First-principles data

## HfWO4 in C2/m, monoclinic
GGA-PBE results
theoretical density: 9.154 g/cc
mean distance to the closest neighbouring atom: 2.024 Å
unit-cell parameter a: 10.32 Å
unit-cell edge length b: 4.047 Å
lattice constant c: 7.990 Å
conventional unit cell angle β: 112.0 °

## LiBiO3 in R-3, rhombohedral
GGA-PBEsol results
electron effective mass m*: 0.36 mₑ

## ordered CdS0.5Se0.5 in P3m1, trigonal
PET-MAD-S 1.6 (machine-learned potential) results
average volume per atom: 27.0 A^3/atom

## CdHg4ZnTe6 in Cm, monoclinic
GGA-PBEsol results
theoretical density: 7.269 g/cc
mean distance to the closest neighbouring atom: 2.737 Å
unit-cell parameter a: 7.874 Å
unit-cell edge length b: 13.63 Å
lattice constant c: 7.879 Å
conventional unit cell angle β: 109.4 °

## RuNbO4 in Cmmm, orthorhombic
SevenNet-l3i5 (machine-learned potential) results
minimum optical phonon frequency ω_min at the Γ point (imaginary modes negative): 48.11 cm-1

## ordered Sn0.5Ge0.5 in P63/mmc, hexagonal
r²SCAN results
density of states at the Fermi level: 0.499 states/eV per atom

## NaCr2O4 in Imma
MS2 results
remark: not the ground state
magnetization M: 0.00 μB/atom

## FeSbTe4 in P2/m, +5.4% shear strain between [010] and [001]
GGA-PBE results
density of electronic states g(E) within roughly 0.2 eV on either side of the Fermi level: 0.576 states/eV per atom

## ordered In0.5Ga0.5S0.5Se0.5, two-dimensional crystal, -1% biaxial strain in its plane
DFT-LDA results
remark: doubtful
valence band maximum below the vacuum level: 5.70 eV

## hexagonal CdTe, at 1.5 GPa
GGA-PBEsol results
average volume per atom: 33.2 A^3/atom
experimental value: CdTe (F-43m) at ambient pressure: volume 34.01 Å³/atom (diffraction)

## cubic GeTe
r2SCAN+SOC results
average volume per atom: 26.7 A^3/atom
experimental value: volume 27.16 Å³/atom (diffraction)

## Mg3PbS4 in Pm-3m, cubic
GGA-PBE results
remark: without LO-TO splitting
highest-frequency Γ mode without LO–TO splitting: 251 cm-1

## Ba2AlTaO6 in P4/mmm, tetragonal
DFT-LDA results
C33: 266.3 GPa
C44: 132.0 GPa

## MnFeNi2 in P4mm
GGA-PBE results
unit-cell parameter a: 2.466 Å
lattice constant c: 7.234 Å
theoretical density: 8.611 g/cc
mean distance to the closest neighbouring atom: 2.466 Å

## Cs2PdC2 in P-3m1, trigonal
HSE06@PBE results
computed band gap: 2.66 eV

## ordered Bi2S1.5Te1.5 in R3m, rhombohedral, +2% uniaxial strain along [1-100], other dimensions held
DFT-LDA results
remark: doubtful: the gap is so narrow that the bands may be inverted
electron effective mass m*: 0.26 mₑ